DFT results

## PbTe2 in Pa-3
DFT-HSE06 results
calculated band gap: 0.7 eV

## Ba5Mg in Cmmm
r2SCAN+SOC results
calculated band gap: 0.0 eV

## CsInTlBi in R3m
HSE12 results
calculated band gap: 0.0 eV

## VFeNi2 in P4/mmm, -0.5% biaxial strain parallel to (001)
DFT-PBEsol results
remark: doubtful
calculated band gap: 0.0 eV

## MgNb2S4 in Pnnm
DFT-HSE06 results
calculated band gap: 0.9 eV

## CaRuO4 in I41/amd
SCAN results
calculated band gap: 0.0 eV

## MoCo3 in R-3m
DFT-r2SCAN results
calculated band gap: 0.0 eV

## Sr4TeSe3 in P4/mmm
DFT-HSE06 results
calculated band gap: 2.7 eV

## Ta3NbO10 in Cm, +1.6% biaxial strain parallel to (001)
DFT-r2SCAN results
calculated band gap: 2.2 eV

## C54 TiSi2 in Fddd, +2.25% shear strain between [100] and [001]
MS-B86bl results
calculated band gap: 0.0 eV
measured: unstrained TiSi2 (Fddd): band gap 0 eV (a metal, no gap)

## Cu7Co in I4/mmm
DFT-PBEsol results
calculated band gap: 0.0 eV

## Mo6MnFeAl4C4 in Cm, under uniaxial strain of +2.4% in the [010] direction, other dimensions fixed
DFT-HSE06 results
calculated band gap: 0.0 eV